DFT results

## LuScO3 (space group P6_3/mmc, no. 194)
SevenNet-l3i5+D3(BJ) (machine-learned potential) results
bulk elastic modulus: 164 GPa

## pyrite-type ZnO2, substitutional copper impurity at the zinc site (Cu(Zn)), 1 in 16
AM05 results
calculated largest Eg near the Fermi energy: 1.691 eV
calculated E_LUMO − E_HOMO: 0.000 eV
lab value: ZnO2 (Pa-3): band gap = 4.6 eV (nanostructure, optical absorption)

## WMoGe4, (110) slab, about 9 Å thick
HSE12 results
E_vac − EF: 4.31 eV

## Hf2Zr5C3N4 (space group Cm, no. 8), neutral carbon antisite on the nitrogen site (C(N)) (site 3 of 4), 42-atom cell
r2SCAN results
mean outward NN displacement Δr around the defect: -0.018 Å
displacement d_max of the most displaced host atom: 0.031 Å

## TaWMo3N5 (space group P3m1, no. 156), substitutional niobium impurity at the tungsten site (Nb(W)), 1 in 4
LDA results
density of states within about 0.4 eV of the Fermi energy: 0.474 states/eV per atom

## MgLaPt4Al2 (space group R-3m, no. 166), (11-20) slab, 10.7 Å film
HSE06 results
remark: doubtful: it includes the strain energy of another functional's geometry
surface formation energy: 1.37 J m⁻²

## Cu2ZnSnO4 (space group Pmm2, no. 25), substitutional magnesium impurity at the copper site (Mg(Cu)) (site 1 of 2), 1 in 8
r2SCAN+D3(BJ)-ATM results
remark: doubtful: the cells may differ in a second way, such as a distortion that only some of them made, so their differences needn't come from the stated change
density of states within about 0.4 eV of the Fermi energy: 0.101 states/eV per atom

## LaScPt2Ge2 (space group P-3m1, no. 164), (11-20) slab, 8.7 Å film
BEEF-vdW results
density of states within about 0.2 eV of the Fermi energy: 0.582 states/eV per atom

## Y4As3Sb (space group Cmmm, no. 65), neutral vacancy on the yttrium sublattice (V(Y)) (next to 5 As and 1 Sb), 32-atom cell, from the pure elements
r2SCAN results
E_f: 6.43 eV

## Sc3Ni2Ga (space group P4/mmm, no. 123), (101) slab, 12.0 Å film
r2SCAN results
mean NN distance: 2.610 Å
distance between the top and bottom atomic planes of the slab: 10.89 Å
shortest interatomic distance: 2.449 Å

## Mg6SeS2Te3 (space group P31m, no. 157)
HSE06 results
V/N: 28.4 Å3/atom

## Y3Au4Si4 (space group Immm)
PBEsol results
formation energy from the elements: -0.81 eV atom⁻¹

## SrMgNiGa (space group R3m, no. 160)
PBEsol results
V/N: 22.7 Å3/atom

## Al2GaB3N6 (space group P31m, no. 157)
LDA results
formation energy from the elements: -1.16 eV atom⁻¹

## Fe4PdNi5 (space group Pmmm, no. 47)
PBEsol results
longitudinal sound speed in the polycrystalline material: 6.051 km/s
aggregate shear-wave velocity VS: 3.187 km/s
elastic Debye temperature θD: 474.0 K

## AgCu4Zn8 (space group C2/m, no. 12), neutral interstitial hydrogen (H(i)), 26-atom cell
r2SCAN results
displacement d_max of the most displaced host atom: 0.281 Å

## InGeS3 (space group P-31m), sheet, 2 layers
r2SCAN+D3(BJ)-ATM results
conduction band minimum below the vacuum level: 4.63 eV

## HfZr2PtAu2Al3 (space group Amm2)
vdW-DF-C09 results
density of states within about 0.4 eV of the Fermi energy: 0.436 states/eV per atom

## In3GaSb4 (space group C2)
HSE06 results
density of states within about 0.4 eV of the Fermi energy: 0.367 states/eV per atom

## SrMg2Rh (space group R3m, no. 160), (11-20) slab, 9.2 Å film
HSE06 results
E_vac − EF: 3.16 eV

## Zr3Co2PdAl3 (space group P31m)
MN15-L results
density of states within about 0.4 eV of the Fermi energy: 0.550 states/eV per atom

## Ru3Co3Ni2Al4 (space group P2/m, no. 10), (100) slab, 6.1 Å film
HISS results
remark: doubtful
E_vac − EF: 4.53 eV

## HfTa2Co4Ge2Si2 (space group Immm)
r2SCAN results
average bond length from Hf to its 6 closest atoms: 2.681 Å

## TiNiGeSi (space group Pmn2_1, no. 31), (100) slab, 5.8 Å film
vdW-DF-cx results
remark: doubtful: it includes the strain energy of another functional's geometry
surface formation energy: 1.58 J m⁻²

## MnFeCoNi (space group P3m1)
r2SCAN results
remark: doubtful; without LO-TO splitting
highest phonon wavenumber at q = 0 (without LO–TO splitting): 292 cm^-1

## Sc6AsP2Sb2Bi (space group C2/m, no. 12)
PET-MAD-S 1.6 (machine-learned potential) results
formation energy from the elements: -1.33 eV atom⁻¹

## L12 Fe3Pt (space group Pm-3m, no. 221), substitutional chromium impurity at the iron site (Cr(Fe)), 1 in 24
PBEsol+SOC results
remark: doubtful
density of states within about 0.4 eV of the Fermi energy: 1.182 states/eV per atom
total spin moment ms of the cell: 57.23 μ_B
highest spin moment of any atom: 2.591 μ_B
max. abs. orbital moment on a single atom: 0.084 μ_B

## FeMnPtPd2Ni3 (space group Pm, no. 6)
PBEsol results
FePt2Pd2Ni3–FeMn2Pd2Ni3 mixing energy (P2/m endmembers as reference): -3.694 meV atom⁻¹
Poisson's ratio from the Hill-averaged bulk and shear moduli: 0.309
longitudinal sound speed in the polycrystalline material: 5.342 km/s
aggregate shear-wave velocity VS: 2.807 km/s
elastic Debye temperature θD: 400.4 K

## akimotoite (MgSiO3) (space group R-3, no. 148), substitutional hydrogen impurity at the oxygen site (H(O)), 1 in 42
AM05 results
total spin moment ms of the cell: 0.999 μ_B
highest spin moment of any atom: 0.153 μ_B

## BaSrCrO4 (space group P2_1/m, no. 11), (010) slab, 8.7 Å film
HSE06 results
highest spin moment of any atom: 1.614 μ_B

## Ti5In2Bi (space group I4/mmm, no. 139), substitutional thallium impurity at the indium site (Tl(In)), 1 in 8
PET-OMAD-S (machine-learned potential) results
substitution energy E_sub: 0.51 eV

## Ta5Nb6Pd (space group Immm, no. 71), neutral vacancy on the tantalum sublattice (V(Ta)) (site 2 of 3), 24-atom cell, from the pure elements
SG4 results
remark: doubtful: it includes the strain energy of another functional's geometry
E_f: 2.81 eV